Simulation summary

The Sn(Cd) defect in CdCN2 in No. 166 (sublattice concentration 1/8) was studied in HSE, where its calculated largest gap near E_F equals 2.745 eV and its calculated HOMO-LUMO gap equals 2.745 eV.
Within PBEsol+DMFT, the Pb(Ga) defect in ScPd2Ga in No. 225 (with 25% lead) is found to have a largest persistent d-electron local moment in the paramagnet of 0.000 μ_B and a highest instantaneous on-site magnetic moment of the d electrons of 0.734 μ_B.
A sheet of W2SeTe3 in No. 8 (4-layer) was studied in HSE (remark: doubtful), where its conduction band minimum below the vacuum level equals 3.4 eV.
Within HSE, the (100) surface of TaGeSb in P4/nmm (7.4 Å film) is found to have a WF of 4.5 eV.
Within EV93, the (10-10) surface of GaAl2N3 in P31m (9.4 Å film) is found to have an IP of 5.3 eV.
Ti3Fe2Pd in P4/mmm was studied in r²SCAN, where its mean atomic volume equals 14 A^3/atom.
Within SevenNet-l3i5 (machine-learned potential), the V(Sr)^{0} defect (3-fold site) in Sr5BiAs2 in No. 140 (32-atom cell, μ_i = μ_i(pure element)) is found to have an energy of formation of 1.5 eV.
Within r2SCAN+D3(BJ), the I(S) defect (site 2 of 3) in Cd6S5Se in No. 21 (sublattice concentration 1/10) is found to have a calculated largest gap near E_F of 1.403 eV and a calculated HOMO-LUMO gap of 0.000 eV.
The Au(Mg) defect (5-fold site) in Mg3BN3 in No. 123 (sublattice concentration 1/24) was studied in DD-r2SCANH, where its calculated largest gap near E_F equals 1.429 eV, its calculated HOMO-LUMO gap equals 0.000 eV and its highest spin magnetic moment among all atomic sites equals 0.255 μ_B.
Within HSE, P substituting for S (site 3 of 3) in Ba2HgS3 in Pnma (4.17% P) (remark: doubtful) is found to have a calculated largest gap near E_F of 1.199 eV.
Within DFT-LDA, UAsS(100) in No. 129 (5.7 Å slab) is found to have a calculated E_g of 0.0 eV. As measured, bulk UAsS (P4/nmm) has a band gap of 0 eV (a metal, no gap).
Ag3Te in No. 221 was studied in r²SCAN, where its a-axis lattice constant equals 4.317 Å.
Within HSE, InGa6AlSb8 in No. 1 is found to have a calculated largest gap near E_F of 0.669 eV and a calculated HOMO-LUMO gap of 0.669 eV.
Cu6BiAsS8 in F-43m was studied in optPBE-vdW, where its ΔE_f equals -0.3 eV atom⁻¹.
Within GGA-PBEsol, CaLa3Pt2Si2 in No. 6 is found to have a longitudinal sound speed in the polycrystalline material of 3.684 km/s, a transverse wave speed c_T in a polycrystalline solid of 1.709 km/s and a Debye temperature derived from elastic moduli of 197.1 K.
Within HISS+SOC, Cu2HgGeS3Te in No. 8 is found to have a calculated lowest direct bandgap of 1.267 eV.
The V(P)^{0} defect (site 4 of 6) in Ga4P3As in No. 6 (32-atom cell, μ_i = μ_i(pure element)) was studied in HSE (remark: doubtful: it includes the strain energy of another functional's geometry), where its energy of formation equals 3.6 eV.
Within MACE-MPA-0 (machine-learned potential), the V(As)^{0} defect (site 3 of 3) in GaAl4P2As3 in No. 160 (70-atom cell, μ_i = μ_i(pure element)) (remark: doubtful: this method may have relaxed the cell to another structure than the given one) is found to have an energy of formation of 2.7 eV.
Within PBEsol+DMFT, a (100) film of W3Al8 (about 13 Å thick ({320} on the underlying tetragonal axes), with Ti for the outermost Al) is found to have a largest persistent d-electron local moment in the paramagnet of 0.374 μ_B, a highest instantaneous on-site magnetic moment of the d electrons of 1.648 μ_B and a ratio of the quasiparticle effective mass to the band mass of 1.115.
Within r²SCAN, a neutral Ti-on-Ag antisite (site 1 of 2) in TiAu12Ag3 in P4/mmm (32-atom cell) is found to have an average displacement of first-nearest-neighbor atoms away from the defect site of -0.026 Å and a largest displacement of a host atom of 0.038 Å.
The V(Ca)^{0} defect (site 2 of 2) in Ca3InN3 in No. 63 (calculated in a cell of 28 atoms) was studied in HSE, where its calculated HOMO-LUMO gap equals 0.000 eV, its total magnetization of the cell equals 2 μ_B and its highest spin magnetic moment among all atomic sites equals 0.421 μ_B.
Within r²SCAN, Zn6S2Te3Se in No. 1 is found to have a ΔE_f of -0.7 eV atom⁻¹.
Ga2AlAsSe3(010) in No. 8 (3.9 Å slab) was studied in PET-OMAD-S (machine-learned potential), where its specific surface energy equals 0.4 J/m^2.
The Zn(Ag) defect in SrAgAl6 in No. 123 (sublattice concentration 1/4) was studied in mBEEF, where its density of states within about 0.4 eV of the Fermi energy equals 0.252 states/eV per atom.
Within GGA-PBEsol, wolframite-type FeWO4(001) (9.8 Å slab) is found to have a highest spin magnetic moment among all atomic sites of 3.423 μ_B.
Vanadium incorporated on the Mo sublattice in Ti2MoPd in No. 123 (sublattice concentration 1/8) was studied in HSE, where its substitution energy E_sub equals 0.4 eV.
Within GGA-PBEsol, a neutral Sn vacancy (next to 4 Mg and 8 Sn) in MgSn2 in R32 (24-atom cell) is found to have a density of states within about 0.4 eV of the Fermi energy of 0.499 states/eV per atom.
Within GGA-PBEsol, laurionite-type SrHOI(010) (10.5 Å slab) is found to have a conduction band minimum below the vacuum level of 1.8 eV.
The In(P)^{0} defect (site 1 of 4) in InAl3P4 in No. 160 (32-atom cell, μ_i = μ_i(pure element)) was studied in GGA-PBEsol (remark: doubtful), where its energy of formation equals 2.7 eV.
Within GGA-PBEsol, Nb5Pd4Au(101) in No. 123 (11.1 Å slab) is found to have a specific surface energy of 2.5 J/m^2.
Ba8IrO2 in No. 2 was studied in r2SCAN+D3(BJ)-ATM, where its density of states within about 0.4 eV of the Fermi energy equals 0.841 states/eV per atom.
Zr5TiN6 in No. 174 was studied in GGA-PBEsol, where its ΔE_f equals -1.6 eV atom⁻¹.